Simulation summary

| compound | symmetry | case | theory | remark | ω_max(Γ) [cm^-1] | experimental value |
|---|---|---|---|---|---|---|
| chalcopyrite MgGeAs2 | - | - | PET-MAD-S 1.6 (machine-learned potential) | without LO-TO splitting | 292 | - |
| calcium yttrium indium oxide (CaY2InO) | P4/mmm, no. 123 | - | HSE | without LO-TO splitting | 362 | - |
| BAl3P3As | Pmm2 | - | PET-OMat-S (machine-learned potential) | without LO-TO splitting | 619 | - |
| MgLa2SiO6 | I4/m, no. 87 | -2.4% biaxial strain in the (001) plane | GGA-PBEsol | without LO-TO splitting | 793 | - |
| NaH2N | P-421m, no. 113 | -1.5% biaxial strain in the (001) plane, other dimensions held | r²SCAN+D3(BJ) | without LO-TO splitting | 3390 | unstrained NaH2N (Fddd): highest zone-centre phonon = 3258 cm⁻¹ (powder, 295 K, Raman spectroscopy) |
| Al4NP2As | Pmm2, no. 25 | +1% uniaxial strain along [001] | r²SCAN | without LO-TO splitting | 542 | - |
| Al5P3Sb2 | R3m, no. 160 | on the lattice of Ga5P3Sb2 | r²SCAN | without LO-TO splitting | 458 | - |
| Rb2TeO4 | I4/mmm, no. 139 | - | GGA-PBEsol | without LO-TO splitting | 698 | - |
| TaPtS3Se | P3m1, no. 156 | - | rVV10 | without LO-TO splitting | 332 | - |
| TiPt6Pd intermetallic | P4/mmm, no. 123 | - | PET-OMAD-S (machine-learned potential) | without LO-TO splitting | 203 | - |
| potassium gold telluride (KAuTe) | P63/mmc, no. 194 | - | GGA-PBEsol | without LO-TO splitting | 130 | - |
| Hf4AuGeN2 | P-6m2, no. 187 | - | GGA-PBEsol | without LO-TO splitting | 530 | - |
| Cr2Co intermetallic | Fd-3m, no. 227 | -1% biaxial strain in the (111) plane | MEAM (force field) | without LO-TO splitting | 816 | - |
| Au3Cu5 | Cmmm | -1.2% biaxial strain in the (001) plane | EAM (force field) | without LO-TO splitting | 230 | - |
| Zr2TiS2Se4 | P3m1, no. 156 | - | rVV10 | without LO-TO splitting | 311 | - |
| NbIrCoAl intermetallic | F-43m, no. 216 | - | GGA-PBEsol | without LO-TO splitting | 300 | - |